DFT (PBEsol) run on defect chalcopyrite HgGa2Se4 [I-4], -3% biaxial strain in the (110) plane finished: average volume per atom = 24.5 Å³ per atom
SevenNet-0 (machine-learned potential) run on Co₂FeNi [#99] finished: average volume per atom = 10.8 Å³ per atom
EAM (force field) run on CoCuAl3 [P3m1], -2% biaxial strain in the (11-20) plane finished: average volume per atom = 15.6 Å³ per atom
DFT (r2SCAN) run on GeN₄Si₂ [#11] finished: average volume per atom = 11.1 Å³ per atom
PET-OMAD-S (machine-learned potential) run on anatase O₂Ti [#141], at 2 GPa finished: average volume per atom = 11.2 Å³ per atom; vs measured: O2Ti (I41/amd) at ambient pressure: volume 11.37 Å³/atom (298 K, diffraction)
DFT (PBEsol) run on Al₂NP [#156] finished: average volume per atom = 14.9 Å³ per atom
SevenNet-l3i5 (machine-learned potential) run on Al₄C₄Ti [#164] finished: average volume per atom = 11.3 Å³ per atom
PET-MAD-S 1.6 (machine-learned potential) run on KInHf2O6 [P4/mmm], at 5 GPa finished: average volume per atom = 13.2 Å³ per atom
PET-OMat-S+D3(BJ) (machine-learned potential) run on O₆Sn₅Zn [#25] finished: average volume per atom = 17.2 Å³ per atom
SCAN run on cubic CsGeBr3 [Pm-3m] finished: average volume per atom = 33.6 Å³ per atom
PET-OMAD-S (machine-learned potential) run on HfSi₂Zr [#26] finished: average volume per atom = 17.0 Å³ per atom
DFT (PBE) run on PbPdO2 [Imma] finished: average volume per atom = 15.8 Å³ per atom; vs measured: volume 15.05 Å³/atom (diffraction)
PET-MAD-S 1.6 (machine-learned potential) run on C₂SiW [#156], +2.4% (101̄0) biaxial strain finished: average volume per atom = 11.8 Å³ per atom
PET-OMat-S (machine-learned potential) run on Cu₃LaSn₂ [#191] finished: average volume per atom = 20.2 Å³ per atom
DFT (LDA) run on LiOH [P4/nmm] finished: average volume per atom = 8.0 Å³ per atom; vs measured: volume 9.08 Å³/atom (diffraction)
DFT (PBEsol) run on CoFe₂Ni [#10], uniaxial [010] strain of +2% finished: average volume per atom = 10.9 Å³ per atom